First-principles data

* PbCrF6 (space group R-3m, #166): PBEsol V/N 12.7 Å³/atom
* LiTiRuBi (space group F-43m, #216): r2SCAN V/N 16.2 Å³/atom
* InGaAl2Sb2As2 (space group Cm, #8), uniaxial strain ε = +1.2% along [010]: PET-MAD-S 1.6 (machine-learned potential) V/N 27.3 Å³/atom
* CdHgZn2Te4 (space group R3m, #160): Stillinger-Weber (force field) V/N 31.0 Å³/atom
* Sc2Bi3Sb3S12 (space group R3): LDA V/N 24.8 Å³/atom
* Y3PtNi2 (space group P4/mmm, #123): HSE03 V/N 20.0 Å³/atom
* Mg4ZnO5 (space group R-3m, #166), +0.8% (0001) biaxial strain: rigid-ion Morse (force field) V/N 9.5 Å³/atom
* CuHgInS3 (space group P1): r2SCAN+D4 V/N 22.5 Å³/atom
* SrRu2GeP (space group I4mm, #107): MACE-MPA-0 (machine-learned potential) V/N 18.9 Å³/atom
* VMn3In2C2 (space group P3m1, #156): PET-OMat-S (machine-learned potential) V/N 12.9 Å³/atom
* CaMnTe2O8 (space group C2/m, #12): r2SCAN+rVV10 V/N 13.8 Å³/atom
* SrGeF6 (strontium hexafluorogermanate) (space group Fm-3m, #225), -2.4% (111) biaxial strain: r2SCAN V/N 18.4 Å³/atom
* Z phase (NbCrN), uniaxial strain ε = -1% along [001]: OFR2 V/N 10.9 Å³/atom; vs observed: unstrained NbCrN (P4/nmm): volume 11.36 Å³/atom (diffraction)
* HfTaO4 (space group I4_1md, #109): PBEsol V/N 12.1 Å³/atom
* Si3GeC6 (space group Cm, #8), +0.75% (100) biaxial strain: r2SCAN V/N 10.3 Å³/atom
* LaFeGa5 (space group P4/mmm, #123): HSE06 (remark: not the ground state; doubtful) V/N 18.6 Å³/atom
* HfTe (space group P-6m2, #187): PET-OMAD-S (machine-learned potential) V/N 22.7 Å³/atom
* HfTi3Cu2 (space group P4mm, #99): r2SCAN V/N 16.0 Å³/atom
* Ce2Co2Si3Ge3 (space group C2, #5): HSE06 V/N 16.4 Å³/atom
* YAg4Zn2 (space group I4/mmm, #139): PET-OMat-S (machine-learned potential) V/N 18.7 Å³/atom
* Ta4AlGe (space group I422, #97): HSEsol+SOC V/N 16.5 Å³/atom
* TiNi2Si2 (space group I4/mmm, #139): PBEsol V/N 12.6 Å³/atom
* Be2AsN3 (space group Cmc2_1, #36): PET-OMAD-S (machine-learned potential) V/N 8.7 Å³/atom
* Cd2AgAlTe4 (space group I-42m, #121): LDA V/N 30.9 Å³/atom